* Pb₂ZrSnSe₆ (Cm, No. 8), +0.75% shear strain between [100] and [010]: PET-OMat-S (machine-learned potential) E_strained − E_unstrained 0.052 meV/atom, tangential stress 0.069 GPa
* Mn3Ru3In2C2 (P4mm): MACE-MPA-0 (machine-learned potential) (remark: without LO-TO splitting) highest optical phonon frequency at Γ 529 1/cm
* K₂RuCl₃Br₃ (R3m, No. 160): MACE-MPA-0 (machine-learned potential) formation energy -1.22 eV per atom
* LaZn₂ (Imma, No. 74): DFT (PBEsol) volume per atom 21.1 Å³ per atom; vs measured: volume = 23.00 Å³/atom (diffraction)
* PTeAsSe₂, isolated sheet, +1.5% uniaxial strain in its plane, at right angles to a shortest lattice vector: HSE06 hybrid DFT (remark: doubtful: the k-points may have missed a band edge, or a crossing of bands) calculated VBM–CBM gap 0.40 eV
* TiTaC₂ (P4/mmm, No. 123): PET-MAD-S 1.6 (machine-learned potential) (remark: without LO-TO splitting) highest optical phonon frequency at Γ 572 1/cm
* ZrNiAl (P6̄2m, No. 189), -4.5% biaxial strain in the (0001) plane: PET-MAD-S 1.6 (machine-learned potential) volume per atom 15.8 Å³ per atom
* HfO2, sheet, +2.4% biaxial strain in its plane: WC electron affinity χ 3.29 eV